Computed values

We ran HSEsol on the (11-20) surface of MnHgTe2 (space group R-3m) (5.7 Å film) and found that its largest local spin magnetic moment μ_spin is 4.242 μB.
When the (1 1 0) facet of USeTe (space group #62) (3.7 Å slab) is calculated with DFT (PBEsol), the largest local spin magnetic moment μ_spin is 2.135 μB, the density of states N(E) averaged over approximately EF ± 0.2 eV is 2.271 states/eV per atom and the electron spin polarization in an energy window around EF is 100 %.
When B substituting for C (site 1 of 2) in NaLaC2O6 (space group Pmc21) (1 in 8) is calculated with OFR2, the largest local spin magnetic moment μ_spin is 0.083 μB.
When LaMn2SiN (space group #63) is calculated with HSE03 (remark: not the ground state), the largest local spin magnetic moment μ_spin is 3.014 μB.
We ran mBEEF on CuSiO3 (space group #51) (remark: not the ground state) and found that its largest local spin magnetic moment μ_spin is 0.715 μB.
When the (0 1 0) facet of MoBiO4 (space group #30) (8.1 Å slab) is calculated with DFT (r2SCAN) (remark: doubtful: differences from other cells or methods may come from unequal k-meshes, smearings or other settings), the largest local spin magnetic moment μ_spin is 1.792 μB.
We ran TASK on Mn4SnO8 (space group #12) (remark: not the ground state) and found that its largest local spin magnetic moment μ_spin is 3.891 μB.
We ran HISS on the (110) surface of Tl2ReCl2Br4 (space group C2/m) (23.0 Å film) (remark: not the ground state) and found that its largest local spin magnetic moment μ_spin is 2.188 μB.
We ran DFT (r2SCAN) on titanium-site manganese (site 4 of 4) in Ti4Ru2NiAl9 (space group #99) (1 out of 8) and found that its largest local spin magnetic moment μ_spin is 3.486 μB.
We ran DFT (PBEsol) on the (11-20) facet of Co4PtNi3 (space group #160) (3.8 Å slab) and found that its largest local spin magnetic moment μ_spin is 1.983 μB.
When MgV2O4 (space group #141) is calculated with r2SCAN-L, the largest local spin magnetic moment μ_spin is 1.695 μB. When it is measured, the ordered moment is 0.7 μB (for V, neutron diffraction).
When MgCe2Cu2 (space group #127) is calculated with PBEsol+SOC (remark: doubtful), the largest local spin magnetic moment μ_spin is 0.149 μB and the highest atom-resolved orbital moment mL in absolute value is 0.103 μB.
We ran DFT (r2SCAN) on the (100) surface of Rb2AgVSe4 (space group Fddd) (5.9 Å film) and found that its largest local spin magnetic moment μ_spin is 1.911 μB.
We ran DFT (PBEsol) on oxygen-site hydrogen (site 2 of 3) in ZrMoO5 (space group #15) (1 out of 20) (remark: doubtful: the result may have an error that comes from the set-up or the analysis) and found that its largest local spin magnetic moment μ_spin is 0.381 μB.
We ran DFT (r2SCAN) on Li2FeAlO4 (space group #31) and found that its largest local spin magnetic moment μ_spin is 4.029 μB.
We ran DFT-LDA on a neutral vacancy on the molybdenum sublattice (next to 5 S and 1 Te) in a sheet of ordered MoS1.25Se0.5Te0.25 (36 atoms per supercell) and found that its largest local spin magnetic moment μ_spin is 0.000 μB.